- FeCo$_3$Ni$_3$ intermetallic [#176]: PBEsol volume per atom 10.5 Å³ per atom
- Zr$_2$W$_3$Ni intermetallic [#5], at p = 8 GPa: HSEsol volume per atom 16.1 Å³ per atom
- Mg$_2$Hg$_3$Zn$_2$Te$_7$ (magnesium mercury zinc telluride) [#160]: mBEEF (remark: doubtful: it includes the strain energy of another functional's geometry) formation energy per atom -0.53 eV/atom
- Zn$_5$In$_2$Se$_8$ (zinc indium selenide) [#119]: GAM harmonic mean of the directional hole effective masses 0.353 m0
- MoP [P63/mmc], -2% biaxial strain in the (0001) plane: LDA volume per atom 13.6 Å³ per atom; vs experimental value: unstrained MoP (P-6m2): volume = 14.35 Å³/atom (diffraction)
- V4Te3Se5 [Pm]: HSE06 calculated band gap 0.00 eV
- CsGaCdCl$_6$ (cesium gallium cadmium chloride) [#149]: MACE-MPA-0 (machine-learned potential) volume per atom 33.8 Å³ per atom
- MnBPb [#11]: optPBE-vdW net magnetization 1.01 Bohr magnetons per atom